Simulation summary

According to optB86b-vdW, Cs₂PdBr₆ (cesium hexabromopalladate(IV)) [I4/mmm, #139] has an average volume per atom of 32 A^3/atom.
According to r2SCAN+U, Cr₃F₈ [P-1, #2] has an average volume per atom of 14 A^3/atom.
According to DFT-r2SCAN, K₄LiTlO₄ [I222, #23] has an average volume per atom of 18 A^3/atom.
At the r2SCANh level, Lu₂MgTiO₆ [Ibca, #73] shows an average volume per atom of 12 A^3/atom.
According to r2SCAN+rVV10, RaMgCl₄ [I4₁/a, #88] has an average volume per atom of 30 A^3/atom.
At the DFT-r2SCAN level, LiCr₂O₄ [C2/m, #12] shows an average volume per atom of 10 A^3/atom.
At the DFT-HSE06 level, Na₃LiRe₄O₁₆ [P-43m, #215] shows an average volume per atom of 30 A^3/atom.
According to DFT-r2SCAN, ZrIrGa₂ [Cmcm, #63] has an average volume per atom of 17 A^3/atom.
According to DFT-r2SCAN, Rb2LiNiO4 [I-4] has an average volume per atom of 16 A^3/atom.
At the r2SCAN+rVV10 level, Th₂TeI₂ [R-3m, #166] shows an average volume per atom of 34 A^3/atom.
At the DFT-r2SCAN level, La₃NbSn₅ [P6₃/mcm, #193] shows an average volume per atom of 28 A^3/atom.
According to r2SCAN+rVV10, Rb₂Ce₂ZnTe₅ [Cmcm, #63] has an average volume per atom of 38 A^3/atom.
At the DFT-r2SCAN level, WRe6B3 [P63mc] shows an average volume per atom of 12 A^3/atom.
At the DFT-r2SCAN level, LiNi₂CuB₂ [P6₂22, #180] shows an average volume per atom of 10 A^3/atom.
At the DFT-r2SCAN level, PaScOs₂ [Fm-3m, #225] shows an average volume per atom of 19 A^3/atom.
At the r2SCAN+rVV10 level, Rb₂HgBr₄ [Pbam, #55] shows an average volume per atom of 36 A^3/atom.
At the vdW-DF3-opt2 level, LiCdCl3 [R-3m] shows an average volume per atom of 25 A^3/atom.
According to r2SCAN+rVV10, K₄BeP₂ [R-3m, #166] has an average volume per atom of 32 A^3/atom. Experiment gives it a volume of 32.36 Å³/atom (diffraction).
According to r2SCAN+U, NaLaNiRuO₆ [P2₁, #4] has an average volume per atom of 12 A^3/atom.
According to r2SCAN+rVV10, CsCaRu4As4 [P4/mmm] has an average volume per atom of 21 A^3/atom.
At the DFT-r2SCAN level, Fe₄Co₃ [R-3m, #166] shows an average volume per atom of 11 A^3/atom.
At the r2SCAN+rVV10 level, RbVOF₃ [P4mm, #99] shows an average volume per atom of 16 A^3/atom. Experiment gives RbVOF3 (Pbam) a volume of 15.86 Å³/atom (93 K, diffraction).
At the DFT-r2SCAN level, KTi₂F₆ [P4/nmm, #129] shows an average volume per atom of 15 A^3/atom.
According to vdW-DF3-opt2, MoO₂Cl₂ (molybdenum dichloride dioxide) [Fmm2, #42] has an average volume per atom of 21 A^3/atom.